Experimentally, BiSbO4 (C2/c) has a volume of 12.86 Å³/atom (293 K, diffraction). When kyawthuite (BiSbO4) (C2/c) is calculated with r²SCANh, the mean atomic volume is 13.0 Å3/atom.
Measurements on BrCuSe3 (Pmna) find a volume of 24.80 Å³/atom (diffraction). When BrCuSe$_{3}$ (No. 53) is calculated with PBE0, the mean atomic volume is 26.8 Å3/atom.
In experiments on FeGe3K2Se8 (P21), the volume is 28.22 Å³/atom (153 K, diffraction). We ran rev-vdW-DF2 on FeGe$_{3}$K$_{2}$Se$_{8}$ (No. 4) and found that its mean atomic volume is 28.3 Å3/atom.
Experimentally, ZnAs2 (P21/c) has a volume of 23.29 Å³/atom (diffraction). When ZnAs2 (P21/c) is calculated with BLYP, the mean atomic volume is 25.8 Å3/atom.
As measured, MnO (Fm-3m) has a volume of 10.98 Å³/atom (diffraction). When rock-salt manganese monoxide is calculated with r²SCAN+U, the mean atomic volume is 11.0 Å3/atom.
We ran HSE06 hybrid DFT on Bi$_{2}$O$_{5}$Sr$_{2}$ (No. 62) and found that its mean atomic volume is 19.2 Å3/atom.
Experiment gives Ag6Mo10O33 (P-1) a volume of 13.71 Å³/atom (diffraction). When Ag$_{6}$Mo$_{10}$O$_{33}$ (No. 2) is calculated with PBE0 (remark: it relaxed far from the starting structure), the mean atomic volume is 14.4 Å3/atom.
In the lab, CdF2 (Fm-3m) shows a volume of 13.03 Å³/atom (diffraction). We ran rev-vdW-DF2 on fluorite CdF2 (Fm-3m) and found that its mean atomic volume is 13.3 Å3/atom.
In the lab, AsK3Nb2Se11 (Cc) shows a volume of 27.76 Å³/atom (diffraction). When AsK$_{3}$Nb$_{2}$Se$_{11}$ (No. 9) is calculated with r²SCAN+D3, the mean atomic volume is 27.5 Å3/atom.
When InPd$_{2}$Zr (No. 225) is calculated with PBE0, the mean atomic volume is 17.8 Å3/atom.
When WAl4 (Cm) is calculated with MACE-MPA-0 (a learned potential that was trained on PBE), at its own relaxed structure and not DFT's, the mean atomic volume is 15.9 Å3/atom.
We ran revTPSS on Pb$_{3}$Y$_{5}$ (No. 193) and found that its mean atomic volume is 28.9 Å3/atom.
When CuAl2 (I4/mcm) is measured, the volume is 14.96 Å³/atom (diffraction). When theta-copper dialuminide (No. 140) is calculated with HSE06+D3, the mean atomic volume is 14.0 Å3/atom.
We ran revPBE+D3 on manganese phosphorus triselenide (No. 148) (remark: D3 may have made this false) and found that its mean atomic volume is 21.2 Å3/atom.
In experiments on ZrN (Fm-3m), the volume is 11.99 Å³/atom (diffraction). When rock-salt zirconium mononitride is calculated with r²SCAN-L, the mean atomic volume is 12.1 Å3/atom.
In the lab, Na2Ti3O7 (P21/m) shows a volume of 12.16 Å³/atom (diffraction). We ran r²SCAN+D3 on sodium trititanate (No. 11) and found that its mean atomic volume is 11.9 Å3/atom.
When B$_{6}$Ca$_{10}$Ge$_{16}$O$_{51}$ (No. 32) is calculated with r2SCAN meta-GGA, the mean atomic volume is 11.3 Å3/atom.
In the lab, Fe2(SeO3)3 (P63/m) shows a volume of 14.04 Å³/atom (293 K, diffraction). We ran r²SCAN0 on ferric selenite (No. 176) and found that its mean atomic volume is 14.1 Å3/atom.
In experiments on YNiSb (F-43m), the volume is 20.96 Å³/atom (diffraction). When YNiSb (F-43m) is calculated with B3LYP, the mean atomic volume is 21.9 Å3/atom.
Experiment gives Pt3V (I4/mmm) a volume of 14.58 Å³/atom (diffraction). When TiAl3-type Pt$_{3}$V is calculated with MS2, the mean atomic volume is 14.4 Å3/atom.
When IrSb3 (Im-3) is measured, the volume is 24.76 Å³/atom (diffraction). When IrSb3 (Im-3) is calculated with revPBE+D3, the mean atomic volume is 24.7 Å3/atom.
In the lab, Co2FeGa (Fm-3m) shows a volume of 11.80 Å³/atom (diffraction). When Co2FeGa (Fm-3m) is calculated with rVV10, the mean atomic volume is 11.9 Å3/atom.
Measurements on B3Cd4LuO10 (Cm) find a volume of 11.77 Å³/atom (293 K, diffraction). We ran r²SCANh on B$_{3}$Cd$_{4}$LuO$_{10}$ (No. 8) and found that its mean atomic volume is 11.7 Å3/atom.
When sigma-phase AlTa$_{2}$ is calculated with r2SCAN meta-GGA, the mean atomic volume is 16.9 Å3/atom.